DFT results

CrIn2O6 (P-31m, no. 162) (-3% [0001] uniaxial strain) was studied in PBEsol, where its calculated band gap equals 0.4 eV.
MnO6SnTi2 (R3, no. 146) (+1% isotropic strain within the (0001) plane) was studied in LDA, where its calculated band gap equals 1.2 eV.
As measured, MgO2Zn (alloy, P63mc) has a band gap of 4.5 eV (film). Within r2SCAN, MgO2Zn (Cm, no. 8) is found to have a calculated band gap of 2.5 eV.
InAl2P3 (Pmm2) was studied in PBE, where its calculated band gap equals 1.5 eV.
Within HSE06@PBE, AsBrCaCd (Pmm2, no. 25) is found to have a calculated band gap of 1.7 eV.
Within PBE, cubic O3PbZr (initialized in Pm-3m symmetry) is found to have a calculated band gap of 2.3 eV.
O4SiSn (P21, no. 4) (+3% isotropic strain within the (001) plane) was studied in HSE06@PBE, where its calculated band gap equals 4.9 eV.
Within rSCAN, Br3Cs2F3Pb2 (Pmm2, no. 25) is found to have a calculated band gap of 3.3 eV.